Crystal, Space group, Case, experimental value, Functional, Remark, Result
Mg8In, I4/mmm, -, -, LDA, -, electronic DOS in a window of about ±0.4 eV centered on the Fermi energy 0.367 states/eV per atom
YbNiGa, Pnma, -, -, HSE06, doubtful: it includes the strain energy of another functional's geometry, formation energy from the elements -0.39 eV per atom
HfMoPt4Si6, Pm, "neutral Si-site vacancy (next to 2 Hf, 4 Pt and 2 Si), 24 atoms per supercell, pure elements as reference", -, r²SCAN, -, ΔE_f 1.95 eV
USbSe, P4/nmm, "(100) surface, 4.1 Å film", -, PBEsol, -, surface energy per unit area 0.83 J/m2
MoCoP(100) surface, Pnma, 11.5-Å-thick slab, -, LDA, -, work function Φ 5.24 eV
GdZnPO(11-20) surface, R-3m, 9.7-Å-thick slab, -, PBEsol, -, mean nearest-neighbour (NN) spacing 2.278 Å; vertical distance between the film's topmost and bottommost nuclei 8.186 Å; minimum interatomic distance 2.171 Å
Ag3PO4 (silver(I) phosphate), P-1, -, -, r²SCAN, -, cell length a 4.943 Å; b-axis lattice constant 5.572 Å; c lattice constant 9.321 Å
Sc5Ru4Rh, P4/mmm, -, -, PET-MAD-S 1.6 (machine-learned potential), -, "elastic stiffness coefficient c44 44.23 GPa; Poisson's ratio (Hill) 0.302; speed of sound (longitudinal, polycrystalline) 5.265 km s⁻¹; v_t (polycrystal) 2.803 km s⁻¹; Debye temperature Θ_D from the average sound velocity 367.5 K"
RuO2 (ruthenium oxide), C2/m, -, RuO2 (P42/mnm): volume 10.46 Å³/atom (diffraction), PBEsol, -, atomic volume 11.0 Å3/atom
CaLa2Zn, P4/mmm, "neutral Ca-site vacancy, 32-atom supercell", -, r²SCAN, -, electronic DOS in a window of about ±0.4 eV centered on the Fermi energy 1.114 states/eV per atom
HgZn4S5, I-4, "neutral S-site vacancy (next to 1 Hg and 3 Zn), 30 atoms per supercell, pure elements as reference", -, WC, doubtful: it includes the strain energy of another functional's geometry, ΔE_f 2.89 eV
Ru3PtNi2(100) surface, Pmma, 5.6-Å-thick slab, -, SOGGA, -, theoretical band gap E_g 0.00 eV